Simulation summary

NbNO (space group I41md), at 8 GPa by PBE0@PBE => calculated band gap 3.01 eV [lab value: NbNO (P21/c): band gap = 2.1 eV (film)]
LiNbO3-type MgSiO3 by DFT (PBEsol) => hole mass (harmonic mean over directions) 1.789 m_e, shear modulus (Hill average) 147.8 GPa, Young's modulus (Hill average) 365.4 GPa, elastic constant C11 471.1 GPa, elastic constant C12 157.1 GPa [lab value: MgSiO3 (perovskite (GdFeO3 type), Pnma): shear modulus = 184.2 GPa (Hill average); MgSiO3 (phase not stated): Young's modulus = 90 GPa (ceramic)]
orthorhombic Si2CN4 (space group Aea2, No. 41), +2.4% biaxial strain in (001), no Poisson relaxation by PW91 => energy relative to the unstrained cell 17.33 meV/atom, mean in-plane stress, positive in tension 8.709 GPa
W2SSe3 (space group P-6m2) by SCAN (remark: doubtful: it includes the strain energy of another functional's geometry) => energy relative to the P-3m1 order with 20% unlike pairs 1.423 meV/atom
rhombohedral Au3VSe3S (space group R3m, No. 160) by DFT (PBE) => hole mass (harmonic mean over directions) 0.425 m_e, shear modulus (Hill average) 14.76 GPa, Young's modulus (Hill average) 38.41 GPa, elastic constant C11 49.94 GPa, elastic constant C12 20.79 GPa
trigonal Zn3SSeTe (space group P3m1, No. 156), +1.5% biaxial strain in (0001), no Poisson relaxation by PBE+D3(BJ) => calculated band gap 0.43 eV
Mg2TiGeO6 (space group R3), -1.6% biaxial strain in the (10-10) plane by MACE-MPA-0 (machine-learned potential) => volume 10.1 Å³ per atom
Bi2FeAlO6 (space group R3) by DFT (PBE) (remark: doubtful) => mean electron effective mass 8.00 electron masses